First-principles data

GGA-PBE run on VMnSi4 (P4/mmm), nonmagnetic calculation finished: formation energy = -0.37 eV/atom
r²SCAN run on Zr5Al3 (I4/mcm) finished: shear modulus = 58 GPa, Young's modulus = 147 GPa
r²SCAN run on KCuF3 (potassium copper fluoride) (Pm-3m) finished: largest atomic moment = 0.77 μB, magnetisation = 0.18 T, lead of parallel spins over the best other order = 21 meV per magnetic atom; vs experiment: KCuF3 (polytype a, I4/mcm): ordered moment 0.48 μB (for Cu)
r2SCAN+D4 run on NpOF3 (R3m) finished: density = 6.47 g/cm³, energy above competing phases = 52 meV/atom
GGA-PBE run on Lu2Fe15Al2 (R-3m) finished: shear modulus = 68 GPa, Young's modulus = 174 GPa
r²SCAN run on RbOH·3H2O (Pm) finished: formation energy = -1.16 eV/atom
r2SCAN+U, with Gd³⁺ and U = 5 eV run on GdBrCl (R3m), U: 5, valence: 3 finished: position of the highest filled 4f level by r2SCAN+U = -8.9 eV, position of the lowest empty 4f level by r2SCAN+U = 3.0 eV
r²SCAN run on Nb2ReRu3Ge2 (Pn-3m) finished: volume = 14.8 Å³/atom
r²SCAN run on Na5CoO4 (C2) finished: net magnetic moment = 0.00 μB/atom
r²SCAN run on Rb2V2OS2 (I4/mmm) finished: volume = 20.5 Å³/atom
r²SCAN run on RbMn2CuAs2 (P4/nmm) finished: volume = 21.5 Å³/atom
r2SCAN+rVV10 run on PbSnS2 (Cm) finished: volume = 25.2 Å³/atom
GGA-PBE run on MoS2 (molybdenum disulfide) (F-43m) finished: volume = 18.5 Å³/atom; vs experiment: MoS2 (R3m): volume 17.68 Å³/atom (diffraction)
r²SCAN run on WOsPt (Pnma) finished: density = 21.17 g/cm³, energy above competing phases = 15 meV/atom, cohesive energy = 7.44 eV/atom, states at Fermi level = 0.38 per eV per atom
r²SCAN run on VMnIrGa (Imm2) finished: formation energy = -0.42 eV/atom
r²SCAN run on NaMnF3 (sodium manganese trifluoride) (P1) finished: volume = 13.1 Å³/atom; vs experiment: NaMnF3 (Pnma): volume 12.76 Å³/atom (diffraction)
HSE run on Zr2TiS6 (P-31m) finished: theoretical least direct gap = 1.96 eV
HSE run on Cs2LuAlO4 (I-4) finished: theoretical least direct gap = 5.05 eV
GGA-PBE run on Cs2Cu2TiSe4 (P42/mcm) finished: theoretical least direct gap = 1.69 eV
GGA-PBE run on NiAs-type CrTe (P63/mmc) finished: density = 6.43 g/cm³, energy above competing phases = 153 meV/atom, cohesive energy = 3.28 eV/atom, states at Fermi level = 0.46 per eV per atom
r²SCAN run on K2Ge4O9 (P6_3/m) finished: volume = 13.8 Å³/atom; vs experiment: K2Ge4O9 (P-3c1): volume 13.23 Å³/atom (295 K, diffraction)
r2SCAN+U run on RbInCrF4 (Cm) finished: largest atomic moment = 2.90 μB, magnetisation = 0.00 T
r²SCAN run on MoAl (P4/nmm) finished: formation energy = -0.25 eV/atom
r²SCAN run on LaRh2Ga (P6_3/mmc) finished: shear modulus = 26 GPa, Young's modulus = 71 GPa
HSE06 with spin-orbit coupling run on CdInAsS (P3m1) finished: theoretical band gap = 0.83 eV
GGA-PBE run on HfF4 (hafnium tetrafluoride) (Pnma) finished: formation energy = -3.69 eV/atom; vs experiment: HfF4 (monoclinic, C2/c): formation enthalpy -461.4 kcal/mol, or -4.002 eV/atom (298 K)
r2SCAN+U run on Rb2KNiF6 (I4/mmm) finished: formation energy = -2.65 eV/atom
r2SCANh run on BiTaO4 (Cmc21) finished: theoretical band gap = 4.02 eV; vs experiment: BiTaO4 (phase not stated): band gap 2.7 eV
DD-r2SCANH with spin-orbit coupling run on AgCuBr2 (I-42d) finished: excess of the least direct gap over the band gap by DD-r2SCANH = 0.00 eV
r²SCAN run on LiBa4Sb3O12 (Im-3m) finished: volume = 14.0 Å³/atom
r²SCAN run on OsIrB2 (P-6m2) finished: shear modulus = 133.1 GPa, Young's modulus = 354 GPa
GGA-PBE run on Ta4Cu3Al3Si2 (Amm2) finished: density = 10.12 g/cm³, cohesive energy = 5.55 eV/atom, states at Fermi level = 0.22 per eV per atom